According to MACE-MPA-0 (machine-learned potential), orthorhombic Al3 Si3 Y2 [Pmmm] has a shear modulus (Hill average) of 43.86 GPa, a Young's modulus (Hill average) of 111.4 GPa, a Poisson's ratio (Hill average) of 0.270, a longitudinal speed of sound in a polycrystal of 5.998 km/s, a transverse speed of sound in a polycrystal of 3.367 km/s and an elastic Debye temperature of 422.5 K.
According to r2SCAN+D3(BJ), rhombohedral Ba1 O6 S2 [R3] (on the lattice of CaS2O6) (remark: without LO-TO splitting) has a highest zone-center phonon of 1247 cm-1.
According to DFT-PBEsol, orthorhombic As2 Pd2 Sr1 [Fmmm] has an elastic Debye temperature of 272.2 K. Experiment gives As2 Pd2 Sr1 (ThCr2Si2-type, collapsed tetragonal, I4/mmm) a Debye temperature of 298 K (single crystal, calorimetric, low-temperature heat capacity).
According to DFT-r2SCAN, monoclinic Hf1 Li2 Se5 Sr2 [C2/m] has a calculated smallest direct gap of 1.359 eV.
According to DFT-r2SCAN, monoclinic F6 Li1 V1 [C2/m] (+2.4% uniaxial strain along [001]) (remark: doubtful: two programs disagree under PBEsol) has a volume of 13 Å³/atom.
At the HSE03 level, RuNi2Cu [P-6m2] shows a lowest optical phonon at the zone centre (negative if imaginary) of 91.11 cm⁻¹.
At the HISS+SOC level, orthorhombic Al5 Si3 [Cmmm] shows a volume of 15 Å³/atom.
At the LDA+U level, MgBeZn2Te4 [R3m] (remark: doubtful) shows an electron effective mass of 0.14 m_e.